Simulation summary

| compound | symmetry | system | experiment | method | result |
|---|---|---|---|---|---|
| SiCO4 | P21 | +2.4% equibiaxial strain in (010) | - | r2SCAN | lattice constant a 4.461 Å; lattice constant b 7.421 Å; lattice constant c 4.589 Å; density 2.603 g/cm³; mean distance to the nearest neighbour 1.415 Å; shortest distance from C to its first shell of neighbours 1.363 Å |
| ScIn2P2As | P-6m2 | under 1.5 GPa pressure | - | PBE+D3(BJ) | lattice constant a 4.400 Å; lattice constant c 9.238 Å; density 4.411 g/cm³; mean distance to the nearest neighbour 2.540 Å; shortest distance from P to its first shell of neighbours 2.540 Å; longest distance from P to its first shell of neighbours 2.783 Å |
| PrNiSn3 | Cmcm | - | - | PBE | lattice constant a 6.484 Å; lattice constant b 11.24 Å; lattice constant c 6.711 Å |
| CoSiO3 | R-3 | - | - | PBE+U | lattice constant a 4.784 Å; lattice constant c 13.94 Å |
| ZrTe2 | P-3m1 | -0.5% equibiaxial strain in (0001) | unstrained ZrTe2 (P-3m1): a = 3.945, c = 6.624 Å, density = 6.38 g/cm³ | PBE+D3(BJ) | lattice constant a 3.846 Å; lattice constant c 6.534 Å; density 6.871 g/cm³; mean distance to the nearest neighbour 2.878 Å; shortest distance from Te to its first shell of neighbours 2.878 Å; longest distance from Te to its first shell of neighbours 2.878 Å |
| La2NiZnAs4 | P-4m2 | under 4 GPa pressure | - | PBEsol | lattice constant a 3.914 Å; lattice constant c 10.12 Å; density 7.510 g/cm³; mean distance to the nearest neighbour 2.673 Å; mean distance from the As site to its first shell of neighbours 2.777 Å |
| Al8NAs4Sb3 | P3m1 | under 1.5 GPa pressure | - | PBEsol | lattice constant a 4.004 Å; lattice constant c 26.49 Å; density 4.041 g/cm³; mean distance to the nearest neighbour 2.395 Å; shortest distance from Al to its first shell of neighbours 1.851 Å; longest distance from Al to its first shell of neighbours 2.656 Å |
| alpha-MoSi2 | I4/mmm | -1.2% uniaxial strain along [001] | unstrained MoSi2 (C11b, I4/mmm): a = 3.2, c = 7.86 Å; unstrained MoSi2 (I4/mmm): density = 6.26 g/cm³ (theoretical full density) | PBE | lattice constant a 3.224 Å; lattice constant c 7.780 Å; density 6.247 g/cm³; mean distance to the nearest neighbour 2.581 Å; shortest distance from Mo to its first shell of neighbours 2.605 Å; longest distance from Mo to its first shell of neighbours 2.617 Å |
| 51R-SiC | - | +4.5% equibiaxial strain in (0001) | unstrained SiC (51R, R3m): a = 3.08, c = 129 Å, density = 3.218 g/cm³ (300 K) | PBE | lattice constant a 3.234 Å; lattice constant c 128.1 Å; density 2.927 g/cm³; mean distance to the nearest neighbour 1.905 Å; shortest distance from Si to its first shell of neighbours 1.902 Å; longest distance from Si to its first shell of neighbours 1.965 Å |
| ordered LiTa0.5Nb0.5O3 | R-3 | +1.2% equibiaxial strain in (0001) | - | PBEsol | lattice constant a 5.228 Å; lattice constant c 13.61 Å; density 5.934 g/cm³; mean distance to the nearest neighbour 1.992 Å; shortest distance from Nb to its first shell of neighbours 1.983 Å; longest distance from Nb to its first shell of neighbours 1.983 Å |
| Li8MnZnSi3 | R3c | - | - | PBE | lattice constant a 7.452 Å; lattice constant c 23.61 Å |
| ordered Ba0.5Sr0.5RuO3 | Amm2 | +2% axial strain in the [100] direction | - | PBE | lattice constant a 7.688 Å; lattice constant b 3.274 Å; lattice constant c 10.36 Å; density 6.662 g/cm³; mean distance to the nearest neighbour 2.144 Å; shortest distance from Sr to its first shell of neighbours 2.570 Å |
| MnCoIn2 | Fm-3m | at 3 GPa | - | PBE | lattice constant a 6.365 Å; density 8.849 g/cm³; mean distance to the nearest neighbour 2.756 Å; mean distance from the Co site to its 8 nearest neighbours 2.756 Å |
| Ti4AlSiC2 | Pm | at 20 GPa | - | PBEsol | lattice constant a 4.571 Å; lattice constant b 2.910 Å; lattice constant c 7.152 Å; density 4.759 g/cm³; mean distance to the nearest neighbour 2.104 Å |
| Pb2SnNbO6 | P4/mmm | under 9 GPa pressure | - | PBE | lattice constant a 4.054 Å; lattice constant c 8.085 Å; density 9.023 g/cm³; mean distance to the nearest neighbour 2.173 Å; mean distance from the Sn site to its 6 nearest neighbours 2.043 Å |
| InVP2Br2 | P-6m2 | +1% equibiaxial strain in (0001) | - | PBE+D3(BJ) | lattice constant a 3.703 Å; lattice constant c 11.72 Å; density 4.622 g/cm³; mean distance to the nearest neighbour 2.603 Å; shortest distance from In to its first shell of neighbours 2.924 Å; longest distance from In to its first shell of neighbours 2.924 Å |